r²SCAN run on Cs2Ta4O11 [R-3m] finished: net moment = 0.00 μB per atom
HSE06 run on Pb3BeO4 [No. 147] finished: volume = 17.9 Å³ per atom
r²SCAN run on NpON [P4/nmm] finished: volume = 12.6 Å³ per atom
GGA-PBE run on Fe3Co4S [No. 229] finished: energy of formation = 0.09 eV per atom
r2SCAN+rVV10 run on NaBeF3 (sodium trifluoroberyllate) [No. 19] finished: energy of formation = -3.33 eV per atom
r²SCAN run on NaCuMn3Se4 [No. 31] finished: net moment = 0.00 μB per atom
r2SCAN+D3 run on YSeCl [Pnma] finished: net moment = 0.00 μB per atom
r2SCAN+U run on MgCr2SiO6 [No. 2] finished: energy of formation = -2.69 eV per atom
r2SCAN+D4 run on Ge2HS4Br [No. 1] finished: net moment = 0.00 μB per atom
r²SCAN run on calcite-type aluminum orthoborate [No. 167] finished: density = 3.61 g/cm³, energy above competing phases = 2 meV/atom, cohesive energy = 6.60 eV/atom
HSE06 run on Cs2SbF5 [No. 63] finished: calculated least direct gap = 6.32 eV
r²SCAN run on Gd2MgZn [No. 225] finished: calculated band gap = 0.00 eV
DD-r2SCANH with spin-orbit coupling run on Hg4O2BrF [No. 2] finished: calculated band gap = 2.73 eV
r²SCAN run on Be5AlC3 [R-3m] finished: density = 2.56 g/cm³, cohesive energy = 5.29 eV/atom
GGA-PBE run on Ti5CuIn3 [No. 193] finished: energy of formation = -0.08 eV per atom
r²SCAN run on Sc2Zr2B5C [No. 164] finished: density = 4.86 g/cm³, energy above competing phases = 27 meV/atom, cohesive energy = 6.72 eV/atom, states at Fermi level = 0.28 per eV per atom
r2SCAN+rVV10 run on Ba4(Se2)(HF2)2F4 [No. 2] finished: density = 4.71 g/cm³, energy above competing phases = 48 meV/atom, cohesive energy = 4.75 eV/atom
r²SCAN run on Nb4Rh5As5 [I-4] finished: net moment = 0.00 μB per atom
r2SCAN+U run on RbV3O6 [No. 2] finished: volume = 15.1 Å³ per atom
r²SCAN run on GeNBr [No. 29] finished: net moment = 0.00 μB per atom
r²SCAN run on FeNi2Zn [No. 139] finished: shear modulus = 79 GPa, Young's modulus = 208 GPa
r2SCAN+U run on CrPO4 (chromium phosphate) [No. 109] finished: volume = 8.8 Å³ per atom [observed: CrPO4 (Imma): volume = 11.74 Å³/atom (diffraction)]
r2SCAN+rVV10 run on Hf2Zr3Sn2Sb2 [No. 63] finished: energy of formation = -0.69 eV per atom
r²SCAN run on α-silver(II) fluoride finished: density = 5.79 g/cm³, cohesive energy = 2.87 eV/atom [observed: density = 5.942 g/cm³ (orthorhombic)]